{"compound": "tetragonal MoV2S6", "space_group": "P42/mnm", "system": "at 5 gigapascals", "method": "PET-OMAD-S (machine-learned potential)", "mean atomic volume [Å³/atom]": 16.2}
{"compound": "TiNbRu2", "space_group": "P4/mmm", "method": "PET-MAD-S 1.6 (machine-learned potential)", "mean atomic volume [Å³/atom]": 15.4}
{"compound": "L12 Au3Ni", "method": "rSCAN", "remark": "doubtful", "density of states within about 0.2 eV of the Fermi energy [states/eV per atom]": 0.597, "Fermi-surface average of vF [10⁵ m/s]": 5.316}
{"compound": "monoclinic AlYSi2O7", "space_group": "C2", "method": "PBEsol", "effective mass of electrons [m0]": 0.48}
{"compound": "hexagonal AgTi2", "space_group": "P63/mmc", "system": "with the lattice vectors of Ti2Ga", "method": "PBE", "nearest-neighbor distance averaged over all atoms [Å]": 2.654, "average distance from the Ag site to its 11 nearest neighbors [Å]": 2.819}
{"compound": "TiHfS2Se2", "system": "2D sheet, both in-plane lattice constants changed by +1%", "method": "PET-OMat-S (machine-learned potential)", "energy relative to the unstrained structure [meV per atom]": 1.905, "mean in-plane stress (σxx + σyy)/2 (negative in compression) [N/m]": 0.802}
{"compound": "monoclinic InSc6YN8", "space_group": "C2/m", "method": "rSCAN", "calculated Eg (direct) [eV]": 0.791}
{"compound": "hexagonal Nb2Hg", "space_group": "P63/mmc", "method": "PBEsol", "crystallographic density Dx [g/cm³]": 11.75, "nearest-neighbor distance averaged over all atoms [Å]": 2.760, "a [Å]": 4.741, "c [Å]": 5.610, "average distance from the Hg site to its 11 nearest neighbors [Å]": 2.934}
{"compound": "cubic Cd2MnLi2Si3", "space_group": "Pn-3m", "method": "PBE", "maximum atom-resolved spin moment [μB]": 3.830}
{"compound": "ScTi3N4", "space_group": "Pm-3m", "system": "-1% biaxial strain in the (001) plane", "method": "PET-OMAD-S (machine-learned potential)", "energy relative to the unstrained structure [meV per atom]": 3.893, "average in-plane normal stress (+ tensile, − compressive) [GPa]": -6.701}
{"compound": "Zn4S3Se", "space_group": "P3m1", "system": "-2% biaxial strain in the (0001) plane", "method": "PBE", "a [Å]": 3.822, "c [Å]": 25.83, "crystallographic density Dx [g/cm³]": 4.437, "nearest-neighbor distance averaged over all atoms [Å]": 2.356, "minimum first-shell distance around S [Å]": 2.343, "d_max from S to its first coordination shell [Å]": 2.359}
{"compound": "monoclinic NiCo2VSi2", "space_group": "P21/m", "system": "uniaxially strained by -1% along [001]", "method": "LAK", "calculated VBM–CBM gap [eV]": 0.00}
{"compound": "tetragonal Ti2ZrBa3O9", "space_group": "P4mm", "system": "under uniaxial strain of +2.4% in the [100] direction, other dimensions fixed", "method": "PBEsol", "energy relative to the unstrained structure [meV per atom]": 6.298, "axial stress under uniaxial loading (tensile positive) [GPa]": 6.535}
{"compound": "orthorhombic Zr2SrCaO6", "space_group": "Amm2", "method": "rigid-ion Morse (force field)", "mean atomic volume [Å³/atom]": 14.3}
{"compound": "hexagonal MoP", "space_group": "P-6m2", "system": "+3.6% biaxial strain parallel to (0001)", "method": "PBE", "(0001) out-of-plane strain [%]": -2.104}
{"compound": "Sc4YInN6", "space_group": "Pm", "method": "PBEsol", "ΔHf [eV/atom]": -1.61}
{"compound": "tetragonal AlRuLa2O6", "space_group": "P4/mmm", "method": "LDA", "crystallographic density Dx [g/cm³]": 7.484, "nearest-neighbor distance averaged over all atoms [Å]": 2.030, "a [Å]": 5.430, "c [Å]": 3.776, "average distance from the Ru site to its 6 nearest neighbors [Å]": 1.956}
{"compound": "orthorhombic AlCuNb2", "space_group": "Pmmm", "system": "+2% biaxial (001) strain at constant perpendicular cell length", "method": "PET-MAD-S 1.6 (machine-learned potential)", "remark": "without LO-TO splitting", "ω_max(Γ) [1/cm]": 323}
{"compound": "monoclinic Ti3ZrSi3Ge", "space_group": "Pm", "system": "-2.4% biaxial strain parallel to (001)", "method": "PBEsol", "calculated VBM–CBM gap [eV]": 0.00}
{"compound": "zircon ThGeO4", "system": "uniaxially strained by -1% along [100]", "method": "PBEsol", "mean atomic volume [Å³/atom]": 14.2, "expt.": "unstrained ThGeO4 (I41/amd): volume = 14.24 Å³/atom (diffraction)"}
{"compound": "CoAl2", "space_group": "I4/mmm", "method": "PBE", "mean atomic volume [Å³/atom]": 15.2}
{"compound": "cubic InSc3N4", "space_group": "Pm-3m", "method": "PBE", "Debye characteristic temperature from elastic data [K]": 712.2}
{"compound": "Pb3TeO6", "space_group": "Cmcm", "system": "on the lattice of Pb3SeO6", "method": "LAK", "remark": "doubtful", "reciprocal of the direction-averaged inverse hole effective mass [m0]": 1.383}
{"compound": "hexagonal SiC", "space_group": "P63/mmc", "method": "r2SCAN", "remark": "doubtful: it includes the strain energy of another functional's geometry", "relative total energy (P63mc phase taken as zero) [meV per atom]": 888.9}
{"compound": "monoclinic NbTi5C3N3", "space_group": "Cm", "system": "under uniaxial strain of -2.4% in the [100] direction, other dimensions fixed", "method": "GFN1-xTB (tight binding)", "energy relative to the unstrained structure [meV per atom]": 6.830, "axial stress under uniaxial loading (tensile positive) [GPa]": -10.77}
{"compound": "GaAs", "system": "uniaxially strained by +4.5% along [110]", "method": "MACE-MPA-0 (machine-learned potential)", "lowest optical-branch frequency at the BZ center (negative for an imaginary mode) [1/cm]": 235.1}
{"compound": "Zr2Se3S", "system": "2D sheet, both in-plane lattice constants changed by +3%", "method": "PBE", "remark": "doubtful", "ionization potential [eV]": 5.92}
{"compound": "cubic Al2CoFe", "space_group": "Fm-3m", "method": "PBE", "remark": "doubtful", "density of states within about 0.2 eV of the Fermi energy [states/eV per atom]": 0.767}
{"compound": "orthorhombic Ta3HfSi4", "space_group": "Pmm2", "method": "PBEsol", "density of states within about 0.2 eV of the Fermi energy [states/eV per atom]": 0.420}
{"compound": "orthorhombic HGaO2", "space_group": "Pmn21", "system": "with the lattice vectors of HInO2", "method": "LDA", "calculated VBM–CBM gap [eV]": 1.27, "expt.": "HGaO2 (α, Pnma): optical gap = 5.27 eV (direct allowed transition, sol-gel dip-coated film on quartz, UV-VIS absorption)"}
{"compound": "monoclinic SnZnCs6S6", "space_group": "Cm", "method": "PBEsol+D3(BJ)", "effective mass of electrons [m0]": 0.42}
{"compound": "orthorhombic MoW2O9", "space_group": "Cmmm", "system": "+2.25% biaxial strain parallel to (001)", "method": "HSE06@PBE", "calculated Eg (direct) [eV]": 2.372}